DFT results

r²SCAN run on Sc2Ir (Fd-3m) finished: net spin moment = 0.00 Bohr magnetons per atom
r2SCAN+rVV10 run on thallium bismuth sulfide (R-3m) finished: calculated density = 7.41 g/cc, decomposition energy ΔE_d (compound minus competing phases) = -23 meV per atom, atomization energy per atom = 3.26 eV/atom
r²SCAN run on AuBi2GdO6 (P2/m) finished: calculated smallest direct band-gap energy E_g,dir = 1.59 eV
r2SCAN+rVV10 run on CuI6InRb2 (R3) finished: calculated band gap = 0.78 eV
HSE run on enargite-type copper thiophosphate finished: calculated band gap = 2.27 eV
r²SCAN run on Cr2KSe4Tl (P2/m) finished: largest site-resolved magnetic moment = 3.02 μ_B, spontaneous magnetization = 0.37 T, ferromagnetic stabilization energy relative to the lowest competing magnetic order = 2 meV per magnetic atom
r2SCAN+rVV10 run on phosphorus pentoxide (Pmn21) finished: net spin moment = 0.00 Bohr magnetons per atom
HSE run on h-magnesium oxide finished: calculated band gap = 5.08 eV; vs experiment: MgO (rock salt, Fm-3m): band gap = 7.7 eV
r²SCAN run on Cr5CsSe8 (C2/m) finished: calculated density = 5.42 g/cc, decomposition energy ΔE_d (compound minus competing phases) = -24 meV per atom, atomization energy per atom = 3.71 eV/atom
HSE06+D3 run on B3BiO3S3 (R3) finished: atomic volume = 17.2 Å³ per atom
HSE run on rock-salt zinc sulfide finished: atomic volume = 16.4 Å³ per atom; vs experiment: ZnS (16-layer polytype, P63mc): volume = 19.78 Å³/atom (diffraction)
GGA-PBE run on Al11Ho3 (Immm) finished: bulk modulus K = 76 GPa